DFT results

compound  symmetry  case  functional  remark  result  lab value
AgCl6Cs2Ga  No. 225  -  PBEsol  without LO-TO splitting  maximum zone-center phonon frequency (no LO-TO splitting) 276 1/cm  -
ordered In0.5Ga0.5N  No. 166  -  HSE06  -  theoretical band gap 1.70 eV  In0.5Ga0.5N (alloy, wurtzite, P63mc): band gap 1.75 eV (film, 295 K, optical absorption)
kotulskite (PdTe)  -  -  AM05  without LO-TO splitting  maximum zone-center phonon frequency (no LO-TO splitting) 186 1/cm  -
ordered Ga0.75Al0.25N  No. 215  under biaxial strain of +1.6% in the (001) plane  HSE06  -  theoretical band gap 3.43 eV  Ga0.75Al0.25N (alloy): optical gap 4.2 eV (film, nanostructure, 10 K, approximate absorption edge, waveguide layer in GaN quantum dot heterostructure, photoluminescence excitation)
BiNOTh2  No. 156  -  PBEsol  -  compression modulus 115 GPa  -
YTlTe2  R-3m  -  PBEsol  -  lowest ω_opt(Γ) (< 0 if imaginary) 47.41 1/cm  -
NbS4Sc  No. 13  -  vdW-DF2  doubtful: it includes the strain energy of another functional's geometry  heat of formation -1.39 eV atom⁻¹  -
TaSi2C3  P3m1  +2% uniaxial strain along [0001], other dimensions held  HSEsol  -  lowest ω_opt(Γ) (< 0 if imaginary) 62.76 1/cm  -
CHf3N2  No. 139  -  r2SCAN  -  elastic modulus C33 564.3 GPa; elastic modulus C44 180.3 GPa; Poisson's ratio from the Hill-averaged bulk and shear moduli 0.210; isotropic aggregate VP 6.340 km/s; transverse sound velocity vt of the polycrystalline aggregate 3.841 km/s; θD from the mean sound velocity 555.0 K  -
BrCdHO  No. 186  under biaxial strain of +4.5% in the (0001) plane  HSE06  -  theoretical band gap 2.93 eV  -
AlBr6La  No. 225  -  r2SCAN  doubtful  orientationally averaged effective hole mass (harmonic average) 1.403 m0  -
CoCu8  No. 139  lattice parameters set to Cu8Al values  optPBE-vdW  -  net magnetization 0.15 μ_B/atom  -
CaRh2Zn2B  P4/mmm  -  OFR2  -  heat of formation -0.49 eV atom⁻¹  -
InN4Sc2Y  No. 99  -  r2SCAN  -  orientationally averaged effective hole mass (harmonic average) 0.415 m0  -
Mn2Sc3Zn  No. 123  -  AM05  -  volume per atom 16.7 A^3/atom  -
AlBaGa2Si  No. 107  -  PET-MAD-S 1.6 (machine-learned potential)  -  compression modulus 55 GPa  -